Computed values

SnSi2Ge2C (space group Pc), 2 + 2 superlattice / DFT-HSE06 / calculated band gap: 0.00 eV
Ti₂Co₂SiGe (space group P2₁/m), 2:2 superlattice / PET-OMat-S (machine-learned potential) / G_Hill: 83.58 GPa / Hill-averaged Young's modulus: 215.0 GPa / highest phonon frequency at q = 0 for the cell used in the calculation: 427.9 cm^-1 / Poisson's ratio ν_H in the Hill approximation: 0.286 / v_L (polycrystal): 6.566 km/s / transverse sound velocity v_t of the polycrystalline aggregate: 3.595 km/s
ZnCdTaN₃ (space group Cm), 2:2 superlattice / PET-OMAD-S (machine-learned potential) / volume: 13.8 Å3/atom
L12-ordered CrPt₃ / PET-OMat-S (machine-learned potential) / volume: 14.9 Å3/atom; vs lab value: volume 14.52 Å³/atom (diffraction)
CrFeIrPt (space group Pmm2), 1:1 superlattice / PBEsol+DMFT (remark: not the ground state) / largest paramagnetic-state d-shell local moment at long times: 2.786 μ_B / highest instantaneous on-site magnetic moment of the d electrons: 3.243 μ_B
LaRuIrAsSi (space group P4mm), 1:1 superlattice / MACE-MPA-0 (machine-learned potential) / G_Hill: 71.58 GPa / Hill-averaged Young's modulus: 181.1 GPa / Poisson's ratio ν_H in the Hill approximation: 0.265 / v_L (polycrystal): 4.807 km/s / transverse sound velocity v_t of the polycrystalline aggregate: 2.717 km/s / elastic-constant Debye temperature T_D: 341.2 K
CuRuAl₂ (space group P4/mmm), 4:4 superlattice / DFT-PBEsol / DOS near E_F (about ±0.4 eV): 0.450 states/eV per atom
HgGeSe (space group Pmmn) / DFT-r2SCAN (remark: doubtful: it relaxed to a cell whose proportions differ from the given one's by over 8%) / m_h* (harmonic average over directions): 0.308 m_e
Sc3TiNiPt (space group P4/mmm), 1 + 1 superlattice / r2SCAN+SOC / net magnetization: 0.05 Bohr magnetons per atom
YCu₃AsP (space group P3m1), 1:1 superlattice / DFT-r2SCAN / ρ_calc: 6.863 g/cm3 / avg. NN distance r_NN: 2.504 angstrom / unit cell dimension a: 4.021 angstrom / c lattice constant: 6.662 angstrom / average bond length from P to its 3 closest atoms: 2.370 angstrom / average bond length from As to its 3 closest atoms: 2.440 angstrom
HfBiTe, 2D sheet / r2SCAN+D3(BJ) / DOS near E_F (about ±0.2 eV): 0.440 states/eV per atom
Ru₃AsP (space group P3m1), 3:3 superlattice / DFT (LDA) / volume: 14.0 Å3/atom
Rh₂AlIn (space group R-3m), 4:4 superlattice / DFT-PBEsol / DOS near E_F (about ±0.4 eV): 0.405 states/eV per atom
CoPdNi6Ge4 (space group P4mm), 1 + 1 superlattice / DFT (LDA) / calculated band gap: 0.00 eV
MgFePt₂ (space group Pmmm) / OFR2 / net magnetization: 0.91 Bohr magnetons per atom
BaSrCu2Ge4 (space group Amm2), 1 + 1 superlattice / PET-MAD-S 1.6 (machine-learned potential) / elastic-constant Debye temperature T_D: 302.7 K
HgSnSe (space group Cmme) / r2SCAN-L / DOS near E_F (about ±0.4 eV): 0.149 states/eV per atom
PdCu₄Au₂ (space group P-4m2) / DFT-PBEsol / volume: 14.5 Å3/atom
HfTiCr₄ (space group F-43m), 1:1 superlattice / PET-OMat-S (machine-learned potential) / G_Hill: 58.18 GPa / Hill-averaged Young's modulus: 158.7 GPa / highest phonon frequency at q = 0 for the cell used in the calculation: 375.3 cm^-1 / Poisson's ratio ν_H in the Hill approximation: 0.364 / v_L (polycrystal): 5.658 km/s / transverse sound velocity v_t of the polycrystalline aggregate: 2.616 km/s
Mg2Ga2S5, sheet, two layers, parallel, S over a deeper S / HISS / calculated band gap: 2.98 eV
VNiSi (space group P6₃/mmc) / DFT-PBEsol / DOS near E_F (about ±0.4 eV): 0.982 states/eV per atom
CaCoAuSiGe (space group Imm2), 1:1 superlattice / DFT-PBEsol / DOS near E_F (about ±0.4 eV): 0.580 states/eV per atom / spin polarization P close to the Fermi level: -15.98 % / G_Hill: 49.90 GPa / Hill-averaged Young's modulus: 129.0 GPa / highest phonon frequency at q = 0 for the cell used in the calculation: 366.2 cm^-1 / maximum local spin moment: 1.018 μ_B
Zr8Co2IrPt (space group P422), 1 + 1 superlattice / optB88-vdW / DOS near E_F (about ±0.4 eV): 1.233 states/eV per atom
MgCdCo2Ni2In2 (space group P-4m2), 1 + 1 superlattice / DFT-HSE06 / calculated band gap: 0.00 eV